Computed values

With r2SCAN+rVV10, we obtain for Cl3Cs2ISr (#62) a net magnetization of 0.00 Bohr magnetons per atom.
With HSE, we obtain for BiGaTeO6 (P312) a calculated E_g^dir of 3.83 eV, a ρ_calc of 7.23 g/cc and a ΔE vs. competing phases of -34 meV per atom. Experiment gives it a band gap of 3.49 eV (298 K, UV-vis diffuse reflectance).
With r2SCAN+rVV10, we obtain for Ba2ScAlTe3Se2 (Cmc21) a ρ_calc of 5.16 g/cc and a cohesive energy (E_coh) of 4.49 eV per atom.
With r2SCAN+U, we obtain for NiCrO4 (Cmcm) a maximum local moment m_max of 1.67 Bohr magnetons, a μ_0M_s of 0.00 T and an energetic preference for ferromagnetism over the lowest-lying alternative ordering of -6.3 meV per magnetic atom.
Calculations on AgTaCl7 (silver tantalum chloride) (#12) with r2SCAN+rVV10 yield a ρ_calc of 3.65 g/cc, a ΔE vs. competing phases of 27 meV per atom and a cohesive energy (E_coh) of 3.57 eV per atom.
Calculations on AsCrNiO5 (#15) with r2SCAN+U yield a calculated E_g^dir of 2.05 eV.
Calculations on OsPtAl2 (P4/mmm) with r²SCAN yield a ρ_calc of 13.31 g/cc, a ΔE vs. competing phases of -16 meV per atom, a cohesive energy (E_coh) of 6.09 eV per atom and a DOS at E_F of 0.13 per eV per atom.
Calculations on LiMg2Ni5B (lithium magnesium nickel boride) (#107) with r²SCAN yield a calculated band gap of 0.00 eV.
Calculations on Cl2H6MnN2 (#12) with r2SCAN+rVV10 yield an E_form of -0.81 eV per atom. As measured, Cl2H6MnN2 (Cmmm) has a formation enthalpy of -175.9 kcal/mol (298 K).
With r²SCAN, we obtain for scheelite-type AsEuO4 (remark: the magnetic order is undecided) a net magnetization of 1.00 Bohr magnetons per atom.
Calculations on Cu2PtCl6 (Pnnm) with r2SCAN+rVV10 yield a mean atomic volume of 22.4 Å^3/atom.
With r²SCAN, we obtain for TiMnPdAl intermetallic (#216) a ρ_calc of 6.64 g/cc, a cohesive energy (E_coh) of 4.36 eV per atom and a DOS at E_F of 1.051 per eV per atom.